In experiments on V2WO6 (P42/mnm), the volume is 10.55 Å³/atom (diffraction).
Q: What does r2SCAN+U give for inverse trirutile V2WO6?
A: The cell volume per atom is 10.7 Å³/atom.

Q: What does r²SCAN give for MgZn2-type ThTc2?
A: The cell volume per atom is 19.3 Å³/atom.

Task: estimate the r2SCAN+U+rVV10 result for Cl5 Co1 Mg1 Rb1 in C2/c, monoclinic.
Answer: cell volume per atom 25.9 Å³/atom

Q: What does r²SCAN give for Au3 Mg2 Sn1 Y3 in Amm2, orthorhombic?
A: The cell volume per atom is 22.7 Å³/atom.

Q: What does r²SCAN give for Co2 In4 La3 in P-6, hexagonal?
A: The cell volume per atom is 24.7 Å³/atom.

Task: estimate the r²SCAN result for O3 P1 Tl1 in P-421c, tetragonal.
Answer: cell volume per atom 16.1 Å³/atom

Task: estimate the r²SCAN result for Ba1 O1 Se1 Zn1 in P63mc, hexagonal.
Answer: cell volume per atom 23.0 Å³/atom

Q: What does r²SCAN give for Au1 Ca2 Ni2 in Immm, orthorhombic?
A: The cell volume per atom is 19.2 Å³/atom.